AlN (P42/mnm), pressurized to 3 GPa by DD-RSH-CAM → calculated direct band gap 6.160 eV [experiment: AlN (F-43m): smallest direct gap 5.93 eV (film, spectroscopic ellipsometry)]
Mg2SeTe (R-3m), -2.4% equibiaxial strain in (0001), other strain components zero by HSEsol → calculated direct band gap 2.085 eV
MgTe (R-3m), [11-20] axis strained uniaxially by -2% by DSH → calculated direct band gap 3.719 eV [experiment: unstrained MgTe (F-43m): band gap 3.6 eV]
Ca5Se4Te (I4/m), ε_biax = -2% in the (001) plane by HSE06 → calculated direct band gap 3.288 eV
OsGa3 (P42/mnm), pressurized to 3 GPa by GLLB-SC → calculated direct band gap 1.407 eV
NaIn2ClBr2 (I4/mmm) by evGW@r²SCAN → calculated direct band gap 3.127 eV
BaAsO3 (Fm-3m) by GW (G0W0@r²SCAN) → calculated direct band gap 2.801 eV
MgInAlO4 (R3m), +3% strain along the [0001] axis, no transverse cell relaxation by PBEsol0 → calculated direct band gap 4.918 eV
Ra2AsI (R-3m), -1% uniaxial strain along [11-20] by DD-r²SCANH → calculated direct band gap 2.420 eV
Al4P2AsSb (Amm2), ε_biax = +1.5% in the (001) plane by r2SCAN → calculated direct band gap 0.990 eV
Cs2RbRhCl6 (Fm-3m), under +4.5% shear between [110] and [001] by DD-r²SCANH → calculated direct band gap 5.492 eV
SrHfF6 (Fm-3m), starting from the Fm-3m structure by DD-r²SCANH → calculated direct band gap 13.60 eV
TiSi4C5 (I-4), ε_biax = +1.2% in the (001) plane by r²SCANh → calculated direct band gap 2.875 eV
Cu2AlBS4 (I-4), ε_biax = -0.8% in the (001) plane by HISS → calculated direct band gap 3.545 eV, elastic strain energy 0.828 meV atom⁻¹, mean biaxial stress (tension positive) -1.034 GPa
Ag2InBSe4 (I-4) by PBE0-1/3 → calculated direct band gap 2.878 eV
Ga4Te3Se (P3m1) by HISS+SOC → calculated direct band gap 1.239 eV
PNO (Cc), ε_biax = +1.5% in the (001) plane by HSE12s → calculated direct band gap 7.425 eV
BaSrTe2 (P4/mmm), [001] axis strained uniaxially by -2% by PBEsol → calculated direct band gap 1.362 eV
Ruddlesden-Popper Ba2SnO4, ε_biax = +0.8% in the (001) plane by DD-RSH-CAM → calculated direct band gap 6.013 eV
2H-ScCuO2 by sX-LDA → calculated direct band gap 4.270 eV [experiment: ScCuO2 (3-layer polytype, R-3m): optical gap 3.88 eV (powder, UV-vis absorption spectra)]
SrCO3 (R32) by WC → calculated direct band gap 4.751 eV
α-CO (P213), pressurized to 0.5 GPa by HSE06+D3 → calculated direct band gap 7.858 eV
Sr3Y2O6 (I4/mmm) by HISS+SOC → calculated direct band gap 5.140 eV
Mg3Cd2HgS6 (P3m1) by HSE06 → calculated direct band gap 2.067 eV